{"formula": "GaAlN2", "sg": "P3m1", "case": "+2.4% biaxial strain in the (0001) plane", "xc": "HSE06@PBE", "calculated Eg [eV]": 3.4}
{"formula": "stishovite (silicon(IV) oxide)", "sg": "P42/mnm, tetragonal", "xc": "GW (G0W0 from PBE)", "calculated Eg [eV]": 8.2, "experiment": "optical gap 8.75 eV (single crystal, 290 K, optical absorption threshold)"}
{"formula": "LuInN2", "sg": "P3m1, trigonal", "case": "in the ScInN2 lattice", "xc": "HSE06", "calculated Eg [eV]": 2.3}
{"formula": "Sn3GeSe4", "sg": "Pm", "case": "-1% biaxial strain in the (001) plane", "xc": "LDA+SOC", "calculated Eg [eV]": 0.3}
{"formula": "ordered Mg0.5Zn0.5GeO3", "sg": "R3, rhombohedral", "xc": "WC", "calculated Eg [eV]": 2.9}
{"formula": "ordered Hf0.25Zr0.25Ti0.5O2", "sg": "Pm, monoclinic", "xc": "r²SCAN", "calculated Eg [eV]": 2.5}
{"formula": "TiWO5", "sg": "Pmm2, orthorhombic", "case": "in the HfWO5 lattice", "xc": "LDA", "calculated Eg [eV]": 1.1}
{"formula": "ordered In0.5Al0.5Bi", "sg": "Amm2, orthorhombic", "xc": "optB88-vdW", "calculated Eg [eV]": 0.0}
{"formula": "TiNb3O8", "sg": "Immm, orthorhombic", "case": "-1% biaxial strain parallel to (001)", "xc": "RPBE", "calculated Eg [eV]": 0.0}
{"formula": "MgHfHg6", "sg": "P-6m2, hexagonal", "xc": "r²SCAN", "calculated Eg [eV]": 0.0}
{"formula": "cadmium gallium oxide (CdGa2O4)", "sg": "R3m, rhombohedral", "case": "sheared by +1.5% between the [1-100] and [0001] axes", "xc": "HSE06@PBE", "calculated Eg [eV]": 3.0, "experiment": "unstrained CdGa2O4 (Fd-3m): band gap 3.5 eV (powder, diffuse reflectance)"}
{"formula": "hafnium germanate (HfGeO4)", "sg": "Cmmm, orthorhombic", "xc": "PBEsol", "calculated Eg [eV]": 1.4}